Computed values

Within HSE06, a neutral copper vacancy (VCu) (site 1 of 2) in SrNiCu$_2$ (R3m) (32-atom supercell) is found to have a DOS near E$_F$ (about ±0.4 eV) of 0.350 states/eV per atom.
Within rev-vdW-DF2, chlorine on the gallium site (ClGa) in hexagonal GaTe (P6$_3$/mmc) (1 of 16 replaced) is found to have a DOS near E$_F$ (about ±0.4 eV) of 0.199 states/eV per atom.
Antimony on the selenium site (SbSe) (site 1 of 7) in TaMo$_3$Se$_7$Te (P1) (1 of 14 replaced) was studied in optB88-vdW, where its DOS near E$_F$ (about ±0.4 eV) equals 0.513 states/eV per atom.
Within r2SCAN+rVV10, magnesium on the indium site (MgIn) (site 2 of 2) in Ti$_2$In$_5$ (P4/mbm) (1 of 20 replaced) is found to have a DOS near E$_F$ (about ±0.4 eV) of 0.653 states/eV per atom.
Within optPBE-vdW, a neutral aluminum vacancy (VAl) in Mn$_3$AlB$_4$ (Pmmm) (32-atom supercell) is found to have a DOS near E$_F$ (about ±0.4 eV) of 0.524 states/eV per atom, a spin polarization near E$_F$ of 13.40 %, a M$_{tot}$ per cell of 7.684 μ_B and a largest on-site spin moment of 1.500 μ_B.
Within PBEsol, a neutral native gallium interstitial (Ga$_{i}$) in Mg$_2$PdGa$_8$ (P4/mmm) (33-atom supercell) is found to have a DOS near E$_F$ (about ±0.4 eV) of 0.362 states/eV per atom.
Gold on the silicon site (AuSi) in Co$_2$HfSi$_2$ (I4/mmm) (1 of 10 replaced) was studied in HSE06, where its DOS near E$_F$ (about ±0.4 eV) equals 0.316 states/eV per atom.
Within HSE06, a neutral tellurium vacancy (VTe) (site 1 of 3) in Ti$_5$Te$_8$ (C2/m) (26-atom supercell) is found to have a DOS near E$_F$ (about ±0.4 eV) of 0.435 states/eV per atom.
Within HSE06, nickel on the palladium site (NiPd) in MgPd$_2$Au$_5$ (Pbam) (1 of 8 replaced) is found to have a DOS near E$_F$ (about ±0.4 eV) of 0.225 states/eV per atom.
Titanium on the scandium site (TiSc) in ScRhGe (Pnma) (1 of 8 replaced) was studied in WC, where its DOS near E$_F$ (about ±0.4 eV) equals 0.549 states/eV per atom.
Tin on the magnesium site (SnMg) in Mg$_2$Sc$_2$Ir$_4$B (I4/mmm) (1 of 8 replaced) was studied in r²SCAN, where its DOS near E$_F$ (about ±0.4 eV) equals 0.273 states/eV per atom.
Pb substituting for Ag in Ag2GaAl4 (R-3m) (1 in 8) was studied in HSE06, where its DOS near E$_F$ (about ±0.4 eV) equals 0.279 states/eV per atom.
Within r2SCAN+D3(BJ), a neutral native gallium interstitial (Ga$_{i}$) in Ca$_2$Ga$_7$Ge (P$\bar{4}$m2) (30-atom supercell) is found to have a DOS near E$_F$ (about ±0.4 eV) of 0.287 states/eV per atom.
Ti$_2$TaRu$_4$Al (R3m) was studied in r2SCAN+SOC, where its DOS near E$_F$ (about ±0.4 eV) equals 0.128 states/eV per atom.
AuCu3-type UIn$_3$ was studied in PBEsol, where its DOS near E$_F$ (about ±0.4 eV) equals 1.479 states/eV per atom and its largest on-site spin moment equals 2.409 μ_B. When it is measured, the ordered moment is 1 μB (for U).
A neutral native nickel interstitial (Ni$_{i}$) in SrNiGe$_2$ (P2/m) (32-atom supercell) was studied in HSE06, where its DOS near E$_F$ (about ±0.4 eV) equals 0.319 states/eV per atom.